Simulation summary

formula & space group & functional & remark & result & experimental value \\
\hline
Bi$_{2}$Ge$_{4}$Se$_{7}$ & No. 166 & HSE06 & - & theoretical least direct gap 0.40 eV & - \\
CO$_{3}$Pb & No. 160 & HSE06 & - & theoretical least direct gap 4.89 eV & CO3Pb (Pnma): band gap 4.4 eV \\
Be$_{3}$Lu$_{4}$O$_{9}$ & No. 34 & r2SCAN0 & - & theoretical least direct gap 7.03 eV; density 7.47 g/cm³; energy above competing phases 169 meV/atom & - \\
Ag$_{3}$Ge$_{4}$P$_{6}$Sn & No. 121 & HSE06 & - & theoretical least direct gap 1.04 eV & - \\
AlIrSi$_{6}$ & No. 148 & HSE06 & - & theoretical least direct gap 1.45 eV & - \\
KLi2YP2 & P-3m1 & r2SCAN+rVV10 & - & theoretical least direct gap 1.57 eV & - \\
BrGe$_{2}$ & No. 164 & HSE06 & - & theoretical least direct gap 0.72 eV & - \\
FeMoO3 & No. 148 & r2SCANh & - & theoretical least direct gap 1.39 eV; theoretical band gap with spin-orbit coupling 1.30 eV; density 6.19 g/cm³ & - \\
Cu$_{2}$GaP$_{3}$S$_{3}$Si$_{2}$Zn & No. 144 & r2SCAN+rVV10 & - & theoretical least direct gap 1.39 eV & - \\
KAuAl2Te4 & I41/acd & HSE06 & - & theoretical least direct gap 2.29 eV & - \\
CuBeAlO3 & P3m1 & HSE06 & - & theoretical least direct gap 3.89 eV & - \\
BiNbO4 & P2/c & HSE06 & - & theoretical least direct gap 3.32 eV; theoretical band gap with spin-orbit coupling 3.09 eV & BiNbO4 (P-1): band gap 3.36 eV (powder, diffuse reflectance); BiNbO4 (phase not stated): band gap 2.6 eV \\
Mn$_{2}$SnTe$_{4}$ & No. 62 & HSE06 & - & theoretical least direct gap 0.52 eV & - \\
Na4SrBi2 & R-3m & HSE06+D3 & - & theoretical least direct gap 0.67 eV; density 4.94 g/cm³; energy above competing phases 38 meV/atom & - \\
AlGa$_{2}$N$_{3}$ & No. 156 & HSE06 & - & theoretical least direct gap 3.28 eV & AlGa2N3 (alloy, P63mc): band gap 4.09 eV (film, photoluminescence peak) \\
(SF3)(BF4) & R3m & HSE06 & - & theoretical least direct gap 7.89 eV & - \\
Be$_{4}$HgTe$_{5}$ & No. 4 & HSEsol & - & theoretical least direct gap 2.61 eV; density 6.09 g/cm³ & - \\
AsCd$_{4}$P$_{3}$ & No. 4 & HSE06 & - & theoretical least direct gap 1.20 eV & - \\
Al$_{5}$Nd$_{3}$O$_{12}$ garnet & - & HSE06 & 4f levels left out & theoretical least direct gap 5.45 eV & - \\
GeHgRb$_{2}$ & No. 63 & HSE06 & - & theoretical least direct gap 0.60 eV; theoretical band gap with spin-orbit coupling 0.52 eV & - \\
Be$_{4}$GeO$_{6}$ & No. 143 & HSE06 & - & theoretical least direct gap 6.86 eV; theoretical band gap with spin-orbit coupling 6.53 eV; density 3.62 g/cm³; energy above competing phases 104 meV/atom & - \\
Ge4Te3Se & P63mc & HSE06 & - & theoretical least direct gap 0.30 eV & - \\
NbO(PO4) & P4/nmm & HSE06 & - & theoretical least direct gap 5.28 eV; theoretical band gap with spin-orbit coupling 4.99 eV; density 3.95 g/cm³; energy above competing phases 22 meV/atom & - \\
CaMgO$_{8}$Sn$_{3}$ & No. 186 & HSE06 & - & theoretical least direct gap 3.84 eV; density 5.29 g/cm³; energy above competing phases 73 meV/atom & - \\